DFT results

Q: What does HSE06@PBE give for ZrHfSr2O6 [I4/m] (-1.5% biaxial (001) strain at constant perpendicular cell length)?
A: The computed band gap is 5.77 eV.

Task: estimate the r2SCAN result for PdCoGeSi [Pmn21].
Answer: density of states within about 0.2 eV of the Fermi level 0.309 states/eV per atom

Q: What does PBE give for an ultrathin sheet of BiLiBr4?
A: The ionization energy is 7.05 eV.

Task: estimate the PBE+D3(BJ) result for TiAsCl [P3m1] (under biaxial strain of +3% in the (0001) plane).
Answer: volume 21.3 Å³/atom

Q: What does PET-OMAD-S+D3(BJ) (machine-learned potential) give for 4H-SiC (under biaxial strain of +1.2% in the (0001) plane)?
A: The energy relative to the unstrained cell is 5.303 meV/atom and the mean in-plane stress, positive in tension is 6.791 GPa.

Task: estimate the r2SCAN result for TiSiC2 [P3m1] (on the lattice of HfSiC2).
Answer: lowest optical phonon at the zone centre (negative if imaginary) 115.3 cm⁻¹, mean electronic relative permittivity 11.43 and long-wavelength refractive index (mean over directions) 3.380

Task: estimate the PBEsol result for ordered PbS0.2Te0.8 [I4/mmm] (under biaxial strain of +2% in the (001) plane).
Answer: energy relative to the unstrained cell 9.513 meV/atom and mean in-plane stress, positive in tension 2.277 GPa

Task: estimate the PBE result for MnCdSeTe [P3m1].
Answer: volume 24.2 Å³/atom

Experiment gives In2CdS4 (Fd-3m) a volume of 22.48 Å³/atom (diffraction).
Task: estimate the PET-MAD-S 1.6 (machine-learned potential) result for In2CdS4 [Fd-3m].
Answer: volume 23.2 Å³/atom

Task: estimate the MACE-MPA-0 (machine-learned potential) result for CrTi6C4Al [P-6m2] (under biaxial strain of +0.5% in the (0001) plane).
Answer: energy relative to the unstrained cell 0.775 meV/atom and mean in-plane stress, positive in tension 1.966 GPa

Task: estimate the HSE03 result for MnNaO2 [P-1] (P = 4.5 GPa).
Answer: computed band gap 3.27 eV

Q: What does PBEsol give for ordered Ga0.75Al0.25As [P3m1]?
A: The lowest optical phonon at the zone centre (negative if imaginary) is 49.70 cm⁻¹.

Q: What does PBE give for ordered InP0.5As0.5 [R3m]?
A: The density is 4.976 g/cm³, the mean distance to the nearest neighbour is 2.613 Å, the lattice constant a is 4.293 Å, the lattice constant c is 42.08 Å and the mean distance from the In site to its 4 nearest neighbours is 2.630 Å.

Task: estimate the MACE-MPA-0 (machine-learned potential) result for TiZrBa2O6 [P4/mmm] (starting from the P4/mmm structure).
Answer: energy of formation -3.29 eV/atom

Task: estimate the PBE+D3(BJ) result for ordered WS1.5Se0.5 [P3m1].
Answer: volume 18.0 Å³/atom

Q: What does PBEsol give for Rh3YC [Pm-3m]?
A: The lowest optical phonon at the zone centre (negative if imaginary) is 114.1 cm⁻¹.

In experiments on Ag (Fm-3m), the volume is 17.05 Å³/atom (293 K, diffraction).
Q: What does PW91 give for Ag [Im-3m]?
A: The volume is 17.9 Å³/atom.

Task: estimate the optB88-vdW result for ReNbS2Se2 [P-6m2] (under biaxial strain of +3% in the (0001) plane).
Answer: volume 21.7 Å³/atom

Task: estimate the r2SCAN result for Li4TiCO6 [C2].
Answer: volume 9.9 Å³/atom

Task: estimate the PBE result for ZnCuO2 [P3m1].
Answer: volume 12.1 Å³/atom

Q: What does PBEsol give for Al2Zr4CN [P-3m1] (under biaxial strain of +1.2% in the (0001) plane)?
A: The computed band gap is 0.00 eV.

Task: estimate the PBEsol result for SnHgGa2 [Cm].
Answer: volume 21.9 Å³/atom

Q: What does PET-OMat-S (machine-learned potential) give for Fe4As [Pm-3m] (remark: doubtful: the cell is unstable against strain in DFT)?
A: The elastic constant C11 is 237.9 GPa, the elastic constant C12 is 23.10 GPa and the elastic constant C44 is -28.47 GPa.

Q: What does PET-MAD-S 1.6 (machine-learned potential) give for ordered In0.5Ga0.5N [P4/mmm]?
A: The volume is 11.1 Å³/atom.